Hf₃N₂O₃ (space group Cmcm, orthorhombic), +0.75% [001] uniaxial strain / r2SCAN / longest distance from O to its first shell of neighbours 2.313 Å / mean transverse strain -0.170 %
C₂Ge₂Si₃Sn (space group P3m1, trigonal) / revPBE+D3(BJ) / elastic constant C33 276.7 GPa / elastic constant C44 54.91 GPa / Poisson's ratio (Hill average) 0.240 / Vickers hardness (empirical estimate) 8.886 GPa / longitudinal speed of sound in a polycrystal 6.087 km/s / transverse speed of sound in a polycrystal 3.562 km/s
Ni₄SeTe₃ (space group P3̄m1, trigonal), ordered P3̄m1 structure with 25% unlike-atom pairs / optB86b-vdW (remark: doubtful: it includes the strain energy of another functional's geometry) / formation energy -0.2 eV per atom
chalcopyrite AgGaS₂, +2% equibiaxial strain in (001), other strain components zero / PW91 / calculated band gap 1.1 eV; vs measured: unstrained AgGaS2 (I-42d): band gap = 2.64 eV (optical absorption edge)
SnCdS2 (space group P4/mmm) / PBEsol (remark: doubtful) / mean Fermi velocity 6.656 10⁵ m/s
Al₂GaP₃ (space group I4̄m2, tetragonal) / GFN1-xTB (tight binding) / energy relative to the C222 order 4.631 meV/atom
Hg₃SeTe₂ (space group P3m1, trigonal) / PBEsol / formation energy -0.1 eV per atom
BLiO₄Pb (space group I4̄, tetragonal) / PBEsol / formation energy -1.7 eV per atom
HgZnS2 (space group R3m) / PBEsol / density 6.170 g/cm³ / mean distance to the nearest neighbour 2.376 Å / lattice constant a 3.956 Å / lattice constant c 19.66 Å / mean distance from the S site to its 4 nearest neighbours 2.440 Å
CoNiPdPt (space group Cmmm, orthorhombic) / PBE / magnetic moment 0.8 μB per atom
TlNbCGe (space group R3m) / LDA (remark: doubtful: it includes the strain energy of another functional's geometry) / formation energy 0.5 eV per atom
Al₂InSb₃ (space group P3m1, trigonal) / HSE06@PBE / calculated band gap 1.4 eV
O₃W (space group Pm3̄m, cubic), under uniaxial strain of -4.5% in the [001] direction, other dimensions fixed / HSE06@PBE / calculated smallest direct gap 3.188 eV; vs measured: unstrained O3W (P21/c): smallest direct gap = 3.5 eV (direct optical gap, photoelectrochemical)
Si₄TaV (space group P2, monoclinic) / LDA / lattice constant a 4.610 Å / lattice constant b 12.80 Å / lattice constant c 4.629 Å / density 7.223 g/cm³ / mean distance to the nearest neighbour 2.484 Å / β of the conventional cell 119.7 °
AlCoNbRu (space group P4mm, tetragonal), -1% [001] uniaxial strain / PBEsol / lattice constant a 3.070 Å / lattice constant c 5.751 Å / density 8.577 g/cm³ / mean distance to the nearest neighbour 2.581 Å / shortest distance from Ru to its first shell of neighbours 2.605 Å / longest distance from Ru to its first shell of neighbours 3.070 Å
CoFePdNi5 (space group P4/mmm) / PBEsol / density 9.559 g/cm³ / mean distance to the nearest neighbour 2.465 Å / lattice constant a 3.564 Å / lattice constant c 7.038 Å / mean distance from the Co site to its 12 nearest neighbours 2.472 Å
Ga₄S₃Se (space group P3m1, trigonal) / PBE+D3(BJ) / hole mass (harmonic mean over directions) 0.360 m_e
C₇PbSi₄ (space group P6̄, hexagonal) / MACE-MPA-0 (machine-learned potential) (remark: doubtful: it includes the strain energy of another functional's geometry) / formation energy 0.7 eV per atom
AlAs₄GaIn₂ (space group Pmm2, orthorhombic), applied [100]–[001] shear of +2.4% / PBE (remark: doubtful: the gap is so narrow that the bands may be crossed or inverted) / calculated smallest direct gap 0.100 eV
fcc Co, external pressure of 10 GPa / PBE / density of states within about 0.2 eV of the Fermi level 1.142 states/eV per atom / mean Fermi velocity 3.770 10⁵ m/s / spin polarisation near the Fermi level -74.29 % / largest spin moment on one atom 1.620 μB / Drude plasma energy (mean over directions) 7.569 eV / resistivity times mean free path, ρλ (mean over directions) 4.435 10⁻¹⁶ Ω m²; vs measured: Co (P63/mmc): product of resistivity and mean free path = 12.2 10⁻¹⁶ Ω m² (film, by Fuchs' model, Fuchs-Sondheimer fit of resistivity against thickness); Co (P63/mmc) at ambient pressure: plasma energy = 3.97 eV (Drude fit by eye to infrared optical constants); Co (cubic close-packed (fcc), nanocrystalline, Fm-3m): ordered moment = 1.8 μB (film, 21.6 nm, for Co, 300 K, SQUID magnetometry)
Ti4V3MoN4 (space group Pmm2), -1.5% biaxial strain in the (010) plane / PBEsol / lattice constant a 3.868 Å / lattice constant b 4.221 Å / lattice constant c 8.392 Å / density 6.015 g/cm³ / mean distance to the nearest neighbour 1.961 Å / shortest distance from N to its first shell of neighbours 1.938 Å
Sn2SSe (space group R-3m) / rev-vdW-DF2 / volume 27 Å³ per atom
Sc3Al2N5 (space group R-3m) / revTPSS / calculated band gap 0.3 eV
Co₂O₃Zn (space group C2/m, monoclinic), FM / vdW-DF-cx / density of states within about 0.4 eV of the Fermi level 0.811 states/eV per atom / spin polarisation near the Fermi level -74.22 % / largest spin moment on one atom 2.554 μB